Simulation summary

When Li4ScNbN4 (space group P2/m) is calculated with PBEsol, the calculated min. direct gap is 0.990 eV.
When In4P3As (space group Amm2) is calculated with WC, the average volume per atom is 25.9 Å^3/atom.
When A15 Mo3Ga (space group Pm-3n) is calculated with r2SCAN, the average DOS within approximately ±0.2 eV of the Fermi level is 0.443 states/eV per atom.
We ran r2SCAN on ScNi2 (space group Fd-3m) and found that its average volume per atom is 13.4 Å^3/atom. Experimentally, it has a volume of 13.84 Å³/atom (diffraction).
We ran PET-OMAD-S (machine-learned potential) on Si2CGe (space group P-4m2) ((001)-plane biaxial strain: -2%) (remark: without LO-TO splitting) and found that its maximum zone-center phonon frequency (no LO-TO splitting) is 658 cm-1.
We ran PBE on 3C-SiC (space group F-43m) (+1.5% uniaxial strain along [110], other dimensions held) and found that its directional harmonic mean hole mass ⟨1/mh*⟩⁻¹ is 0.486 mₑ, its energy relative to the unstrained structure is 3.110 meV per atom and its axial stress under uniaxial loading (tensile positive) is 7.101 GPa. In the lab, unstrained SiC (3C, F-43m) shows a hole mass of 0.45 m_e.
We ran SCAN on Ti3Pd3GeSi2 (space group P-62m) (remark: doubtful: it includes the strain energy of another functional's geometry) and found that its E_form is -0.86 eV/atom.
When K2NaAsCl6 (space group Fm-3m) is calculated with r2SCAN, the average volume per atom is 27.3 Å^3/atom.
We ran PET-OMat-S+D3(BJ) (machine-learned potential) on In4Se3S (space group P3m1) and found that its average volume per atom is 28.6 Å^3/atom.
We ran rigid-ion Morse (force field) on Sn3SiO8 (space group Cmmm) (+2% uniaxial strain along [001]) and found that its energy relative to the unstrained structure is 4.956 meV per atom and its axial stress under uniaxial loading (tensile positive) is 7.136 GPa.
When BaSrTi2O6 (space group P4/mmm) is calculated with PBE, the a-axis lattice constant is 3.988 Å, the cell length c is 7.972 Å, the D_calc is 5.456 g/cm³ and the mean nearest-neighbor separation is 2.146 Å.
We ran PBEsol on InGaAl2O6 (space group R3) (uniaxial strain ∥ [0001]: +2.4%) and found that its average volume per atom is 9.9 Å^3/atom.